DFT results

Formula; Symmetry; Case; Theory; Remark; Result; expt.
Mo3S4Se2; Cm; at 6 GPa; TASK; -; calculated E_gap 0.7 eV; -
Cd₃N₂ (cadmium nitride); R-3c; -; PET-OMat-S (machine-learned potential); -; V/N 16 A^3/atom; -
Hf₄S₃Se₇Sn; P3m1; -; PBE0; -; calculated smallest valence-to-conduction band gap at the same k-point 2.698 eV; -
intermetallic NbMo₆Cr; Cmmm; -; DFT-r2SCAN; -; incompressibility 256 GPa; -
Hf2InN; R3m; -; vdW-DF2; -; V/N 18 A^3/atom; -
CaSnO₃ (calcium tin oxide); P4/mbm; constrained to the CaZrO₃ lattice; DFT-r2SCAN; -; "hole effective mass (harmonic mean over directions) 1.069 mₑ; median photon energy hν for optical transitions 8.593 eV"; -
MgY2Zn2Cd2; P1; -; HSE03; doubtful: it includes the strain energy of another functional's geometry; E − E(C2/m ordering) 9.497 meV/atom; -
Ta5VPt2; P-4m2; -; DFT-PBEsol; -; magnetic moment per atom 0.1 Bohr magnetons per atom; -
Sc3Ru4Zn; R-3m; -; DFT-PBEsol; -; ΔEf -0.3 eV per atom; -
calcium cobalt germanide CaCoGe; Pnma; P = 6 GPa; DFT-HSE06; -; calculated E_gap 0.0 eV; -
intermetallic ZrNb₃Pt₈; Immm; -; DFT-HSE06; -; calculated E_gap 0.0 eV; -
rubidium silver cadmium sulfide RbAgCdS₂; P2/c; -; PET-OMAD-S (machine-learned potential); without LO-TO splitting; ω_max(Γ) 329 cm-1; -
C28H14O6; P21/c; -; r2SCAN+D3(BJ); -; "lattice parameter along the a axis 7.141 Å; lattice parameter b 7.623 Å; lattice parameter c 17.43 Å; mass density 1.594 g cm⁻³; mean nearest-neighbor separation 1.180 Å; conventional unit-cell parameter β 101.5 °"; -
Br₂INa; R-3m; -; PET-OMat-S (machine-learned potential); -; ΔEf -1.0 eV per atom; -
zirconium niobium nickel antimonide ZrNbNi₁₂Sb₂; I4/mmm; -; DFT-r2SCAN; -; "stiffness matrix element C33 284.9 GPa; stiffness matrix element C44 102.1 GPa; Voigt-Reuss-Hill Poisson ratio ν_VRH 0.317; longitudinal sound speed in the polycrystalline material 5.668 km/s; vt (polycrystal) 2.935 km/s; θD^el 421.4 K"; -
B2 AlPd; -; constrained to the PdGa lattice; DFT-HSE06; -; "average DOS within approximately ±0.2 eV of the Fermi level 0.261 states/eV per atom; average Fermi velocity 11.94 10⁵ m/s; Hill shear modulus 52.09 GPa; polycrystalline Young's modulus (Hill) 139.2 GPa; stiffness matrix element C11 182.9 GPa; stiffness matrix element C12 121.0 GPa"; -
C₄Cl₃CoGeO₄; R3; P = 2 GPa; SevenNet-l3i5+D3(BJ) (machine-learned potential); -; V/N 16 A^3/atom; -
intermetallic Sc₂TaCo; Imm2; under biaxial strain of +1% in the (010) plane; HSEsol; -; calculated E_gap 0.0 eV; -
Au2CdSiS3Se; Cm; -; DFT-PBEsol; -; "longitudinal sound speed in the polycrystalline material 3.188 km/s; vt (polycrystal) 1.494 km/s; θD^el 179.5 K"; -
CoGe (cobalt monogermanide); P6₃/mmc; wurtzite starting geometry; HSE12s; doubtful: it includes the strain energy of another functional's geometry; total-energy difference E − E_C2/m 592.7 meV/atom; -
1T-HfTe2; P-3m1; +1.6% uniaxial strain along [11-20]; HSE06+D3(BJ); -; calculated E_gap 0.0 eV; -
calcium zinc tungsten oxide Ca₂ZnWO₆; R3; -; DFT-r2SCAN; -; V/N 12 A^3/atom; -
lanthanum iron indium sulfide La₃FeInS₇; P6₃; -; DFT-HSE06; not the ground state; magnetic moment per atom 0.3 Bohr magnetons per atom; -
rock-salt gallium(II) telluride; Fm-3m; +1.5% strain applied along the [001] axis; OFR2; -; "average DOS within approximately ±0.2 eV of the Fermi level 0.401 states/eV per atom; average Fermi velocity 11.11 10⁵ m/s; E_strain 0.666 meV/atom; uniaxial tensile stress (negative in compression) 1.129 GPa"; -
gray arsenic; -; P = 0.5 GPa; rVV10; -; V/N 23 A^3/atom; As (R-3m) at ambient pressure: volume = 21.30 Å³/atom (4 K, diffraction)
bcc strontium; -; -; DFT-PBEsol; -; "average DOS within approximately ±0.2 eV of the Fermi level 1.133 states/eV per atom; average Fermi velocity 2.943 10⁵ m/s; Hill shear modulus 7.44 GPa; polycrystalline Young's modulus (Hill) 18.75 GPa; Voigt-Reuss-Hill Poisson ratio ν_VRH 0.259"; Sr (fcc, Fm-3m): shear modulus = 6.08 GPa (298 K, annealed), Young's modulus = 15.7 GPa (300 K, annealed), Poisson's ratio = 0.28 (polycrystal)
PuAl3; Pm-3m; -; DFT-PBEsol; not the ground state; "mass density 7.150 g cm⁻³; mean nearest-neighbor separation 2.988 Å; lattice parameter along the a axis 4.226 Å; mean distance d_avg of the 12 nearest atoms from the Al site 2.988 Å"; density = 6.862 g/cm³ (cubic, form stable above 1483 K, X-ray density), a = 4.262 Å (Cu3Au type)
barium lanthanum sodium sulfide BaLaNaS₃; Cmcm; -; DFT-HSE06; -; calculated E_gap 2.9 eV; -
magnesium scandium telluride MgSc₂Te₄; Ama2; -; DFT (LDA); doubtful: it includes the strain energy of another functional's geometry; ΔEf -0.8 eV per atom; -
titanium chromium nitride Ti₂CrN₃; I4/mmm; -; MACE-MPA-0 (machine-learned potential); -; ΔEf -1.3 eV per atom; -
zirconium titanium cobalt silicide Zr₂TiCo₂Si₃; Cmc2₁; under biaxial strain of -1% in the (001) plane; DFT-PBEsol; -; "average DOS within approximately ±0.4 eV of the Fermi level 0.776 states/eV per atom; E_strain 3.410 meV/atom; average in-plane stress (tensile positive) -3.701 GPa"; -
intermetallic Ni₂Al₃; I4/mmm; -; DFT-r2SCAN; -; average DOS within approximately ±0.2 eV of the Fermi level 0.249 states/eV per atom; -